[HSE06@PBE] MoS2, ultrathin sheet: theoretical smallest direct gap = 2.390 eV
[PBE] tetragonal Cu4TiS4 [I-42m], -4.5% biaxial strain in the (001) plane: theoretical smallest direct gap = 1.733 eV
[HSE06@PBE] tetragonal MgZn2O3 [I-4m2], +1% biaxial strain in the (100) plane: theoretical smallest direct gap = 3.165 eV; vs experiment: MgZn2O3 (alloy, P63mc): band gap = 3.99 eV (film, optical transmission)
[HSE06@PBE] MgSn5O6 [Cm]: theoretical smallest direct gap = 2.345 eV